K2Na2LiIn5O10 in R-3m / HSE06 / calculated smallest direct band-gap energy Eg,dir 3.73 eV
BeAlSiO3N in P2_1/m / PBEsol / calculated smallest direct band-gap energy Eg,dir 4.88 eV
Li2Ti2NbPd2AuCdAl2 in Imm2 / B3LYP / calculated smallest direct band-gap energy Eg,dir 1.25 eV / calculated band gap with SOC 1.16 eV / volumetric mass density 7.14 g/cc / energy relative to competing phases 121 meV per atom
brookite titanium dioxide / HSE06 / calculated smallest direct band-gap energy Eg,dir 3.87 eV; vs experiment: band gap 3.2 eV (brookite)
cyclodecasulfur (sulfur) / HSE06+D3 / calculated smallest direct band-gap energy Eg,dir 3.20 eV / volumetric mass density 2.16 g/cc / energy relative to competing phases 27 meV per atom; vs experiment: S (rhombic α, Fddd): density 2.07 g/cm³ (293 K)
Mg2Hf3O8 in P4332 / r2SCAN0 / calculated smallest direct band-gap energy Eg,dir 7.79 eV / volumetric mass density 7.19 g/cc / energy relative to competing phases 92 meV per atom
antiferroelectric PZO, spin-restricted / HSE06 / calculated smallest direct band-gap energy Eg,dir 3.93 eV / volumetric mass density 8.03 g/cc; vs experiment: PbZrO3 (Pbam): density 8.3 g/cm³
Ba6WO6F6 in R-3 / HSE06 / calculated smallest direct band-gap energy Eg,dir 4.77 eV
GaGeAsSe in P6_3mc / HSE06 / calculated smallest direct band-gap energy Eg,dir 1.47 eV / calculated band gap with SOC 1.07 eV
Cd4Se3S in Pmn2_1 / HSE06 / calculated smallest direct band-gap energy Eg,dir 1.68 eV
MgBeSiO4 in R3 / HSE06 / calculated smallest direct band-gap energy Eg,dir 6.97 eV
BaBe3O4 in P-62c / HSE06 / calculated smallest direct band-gap energy Eg,dir 5.97 eV / calculated band gap with SOC 5.87 eV
InAsS4 in I-4 / HSE06 / calculated smallest direct band-gap energy Eg,dir 3.31 eV / calculated band gap with SOC 2.93 eV
AgCuMgGeTe4 in I-4 / HSE06 / calculated smallest direct band-gap energy Eg,dir 1.08 eV
YInSe2 in R-3m / HSE06 / calculated smallest direct band-gap energy Eg,dir 2.06 eV
CuNiO2 in I4_1/amd / HSEsol / calculated smallest direct band-gap energy Eg,dir 3.50 eV / volumetric mass density 6.95 g/cc / energy relative to competing phases 20 meV per atom
LaAgO2 in R-3m / HSE06 / calculated smallest direct band-gap energy Eg,dir 4.28 eV
α-GaO(OH) in Pnma / HSE06 / calculated smallest direct band-gap energy Eg,dir 5.43 eV; vs experiment: GaO(OH) (Pnma): band gap 4.9 eV (nanostructure, UV-vis absorption)
Cu2ZnGeTe4 in I-4 / HSE06 / calculated smallest direct band-gap energy Eg,dir 0.73 eV
LiPaO3 in Cmcm / HSE06 / calculated smallest direct band-gap energy Eg,dir 4.49 eV
Ag2VO2(AsO4) in P-1 / HSE06 / calculated smallest direct band-gap energy Eg,dir 2.96 eV / calculated band gap with SOC 2.89 eV
Be5PdTe6 in P42/mmc / HSE06 / calculated smallest direct band-gap energy Eg,dir 2.13 eV
Hg3Zn5Se8 in P-4 / HSE06 / calculated smallest direct band-gap energy Eg,dir 1.33 eV
BeGaAsTe in P3m1 / HSEsol / calculated smallest direct band-gap energy Eg,dir 1.55 eV / volumetric mass density 5.27 g/cc / energy relative to competing phases 25 meV per atom